Simulation summary

Task: estimate the HSE result for Zr3TaPt4Pd8 in I4/mmm, tetragonal.
Answer: calculated Eg 0.00 eV

Task: estimate the SOGGA result for Mn5Co6Ga in Cmmm.
Answer: calculated Eg 0.00 eV

Q: What does PBEsol+D3(BJ) give for Cd3PbSeTe3 in P3m1?
A: The calculated Eg is 0.54 eV.

Q: What does GGA-PBEsol give for Mn4Fe3Ni in I4/mmm?
A: The calculated Eg is 0.00 eV.

Task: estimate the r²SCAN result for NiAgCu6 in P2/m (at 7.5 GPa).
Answer: calculated Eg 0.00 eV

Task: estimate the r²SCAN result for Ge5Si3C6 in Cm.
Answer: calculated Eg 0.00 eV

Q: What does revPBE0 give for Al4InP2Sb3 in Imm2, orthorhombic (+1.5% [001] uniaxial strain, lateral dimensions fixed)?
A: The calculated Eg is 2.13 eV.

Q: What does PBEsol+DMFT give for Mn2Fe2Pd3 in Imm2, orthorhombic (sheared by +6.75% between the [100] and [010] axes)?
A: The calculated Eg is 0.00 eV.

Task: estimate the MS0 result for MgZrAu in P-62m, hexagonal (remark: doubtful: it relaxed to a cell whose proportions differ from the given one's by over 8%).
Answer: calculated Eg 0.00 eV

Q: What does r²SCAN give for Ba2BiTaO6 in R-3 (-2.4% uniaxial strain along [11-20]) (remark: doubtful: the cells may differ in a second way, such as a distortion that only some of them made, so their differences needn't come from the stated change)?
A: The calculated Eg is 2.72 eV.
When Ba2BiTaO6 (R-3) is measured, the band gap is 3.2 eV (film, 40 nm, optical absorption).

Q: What does PBEsol+DMFT give for Mn2CoSn in F-43m, cubic (at 15 GPa)?
A: The calculated Eg is 0.00 eV.

Task: estimate the HSE result for VBr2Cl in Ama2, orthorhombic (in the TiBr2Cl lattice) (remark: doubtful).
Answer: calculated Eg 1.59 eV